Simulation summary

| compound | space group | system | experiment | method | remark | result |
|---|---|---|---|---|---|---|
| PbSnO3 | Cmcm | neutral O vacancy (site 2 of 2), 30-atom cell, from the pure elements | - | optB88-vdW | doubtful: it includes the strain energy of another functional's geometry | formation energy E_f 4.1 eV |
| ScBiAl₂O₆ | R3 | - | - | MACE-MPA-0 (machine-learned potential) | - | polycrystalline shear modulus in the Voigt-Reuss-Hill approximation 86.04 GPa; E_Hill 216.3 GPa; elastic modulus C11 320.6 GPa; elastic modulus C12 135.0 GPa; elastic modulus C13 66.19 GPa; elastic modulus C33 211.4 GPa |
| ScInN₂ | Pmmn | (010) facet, thickness t = 9.2 Å | - | WC | - | computed E_gap 1.4 eV |
| hcp zirconium | - | - | volume = 23.28 Å³/atom (diffraction) | ADP (force field) | - | volume per atom 23 Å³ per atom |
| zinc-blende gallium(III) nitride | - | (110) facet, thickness t = 4.8 Å | GaN (P63mc): ionisation energy = 7.5 eV (p-type; sum of electron affinity and band gap) | DFT (LDA) | - | ionization potential (IP) 5.9 eV |
| WMoS₄ | - | Ga-on-W substitution in a sheet, 16.7% Ga doping | - | DFT-HSE06 | - | computed energy gap between occupied and unoccupied states 0.854 eV; highest spin magnetic moment among all atomic sites 0.509 μB |
| L12 Au₃Ni | Pm3̄m | (111) facet, thickness t = 11.5 Å | - | DFT-PBEsol | doubtful | density of states N(E) averaged over approximately EF ± 0.2 eV 0.729 states/eV per atom |
| Al₂AsSb | P3m1 | neutral As monovacancy, 36-atom cell, chemical potentials of the pure elements | - | MACE-MPA-0 (machine-learned potential) | - | formation energy E_f 3.2 eV |
| cesium hexafluoromanganate(IV) | Fm3̄m | neutral Mn monovacancy, supercell of 36 atoms | - | DFT-PBEsol | - | total spin moment per cell 13 μB; highest spin magnetic moment among all atomic sites 2.691 μB |
| wurtzite zinc telluride | P6₃mc | - | ZnTe (P63mc): band gap = 2.3 eV (nanostructure, micro-photoluminescence of single nanowires at room temperature) | HSE06@PBE | - | computed E_gap 2.0 eV |
| europium(II) oxide | Fm3̄m | (001) facet, thickness t = 5.1 Å | - | DFT-PBE | doubtful | density of states N(E) averaged over approximately EF ± 0.2 eV 1.035 states/eV per atom; spin polarization near EF 87.90 % |
| YB6 | Pm-3m | neutral Y vacancy, 28-atom cell | - | DFT-PBEsol | - | density of states N(E) averaged over approximately EF ± 0.4 eV 0.061 states/eV per atom |
| wurtzite cadmium selenide | P6₃mc | (101̄0) facet, thickness t = 18.6 Å | - | DFT-PBEsol | - | surface energy γ 0.3 J m-2 |
| HfPdSi | Pnma | (010) facet, thickness t = 7.7 Å | - | DFT (LDA) | doubtful: it includes the strain energy of another functional's geometry | surface energy γ 2.7 J m-2 |
| niobium dioxide | I4₁/a | - | NbO2 (distorted rutile (low-temperature tetragonal), I41/a): band gap = 0.57 eV (film, 20 nm, FTIR reflectance and transmittance) | DFT-PBE | - | computed maximum bandgap in the neighbourhood of the Fermi energy 1.521 eV; computed energy gap between occupied and unoccupied states 0.230 eV |
| L12 Pt3Zn | Pm-3m | (111) surface, 8.9 Å film | - | optB88-vdW | - | computed E_gap 0.0 eV |
| LiFe₆Si₄ | R3̄m | - | - | DFT (LDA) | - | density of states N(E) averaged over approximately EF ± 0.4 eV 0.736 states/eV per atom; spin polarization near EF -60.18 %; highest spin magnetic moment among all atomic sites 1.544 μB |
| molybdenum phosphide | P6̄m2 | (112̄0) facet, thickness t = 8.0 Å | - | DFT-PBE | doubtful: it includes the strain energy of another functional's geometry | surface energy γ 2.5 J m-2 |
| Hf₄CN₃ | Cmmm | neutral Hf monovacancy (next to 2 C and 4 N), supercell of 32 atoms | - | DFT-PBE | - | average outward movement of the atoms coordinating the defect site 0.081 Å; largest host-atom relaxation distance 0.110 Å |
| Cu₂GaAlO₄ | P6̄m2 | - | - | DFT-PBE | - | elastic modulus C13 88.75 GPa; elastic modulus C33 484.8 GPa; elastic modulus C44 33.51 GPa |
| Si₂CGe | P3m1 | (112̄0) facet, thickness t = 5.2 Å | - | rev-vdW-DF2 | - | work function Φ 5.3 eV |
| Mn2CoPd | P4/mmm | (110) surface, 4.1 Å film | - | vdW-DF2 | - | density of states N(E) averaged over approximately EF ± 0.2 eV 1.107 states/eV per atom; spin polarization near EF -20.82 %; highest spin magnetic moment among all atomic sites 3.797 μB |
| In₄AlN₅ | C2/m | - | - | DFT-PBEsol | - | minimum nearest-neighbour distance 2.145 Å |
| PbSiGe₂ | Cm | - | - | DFT-PBEsol | - | avg. distance from Pb to its 4 NNs 2.685 Å |